First-principles data

Al₄Ge₃P₄Si (Cm), biaxially strained by -2% in the (001) plane; DFT-PBEsol; volume: 21 A^3/atom
O₆V₂Zn (Amm2), at 4 GPa; MACE-MPA-0 (machine-learned potential); volume: 15 A^3/atom; vs experiment: O6V2Zn (C2) at ambient pressure: volume 11.07 Å³/atom (diffraction)
Mg3Mo2WRh6 (Cmmm); DFT-r2SCAN; volume: 15 A^3/atom
AuRbSe₂Te (C2/c); PBEsol+D3(BJ); volume: 28 A^3/atom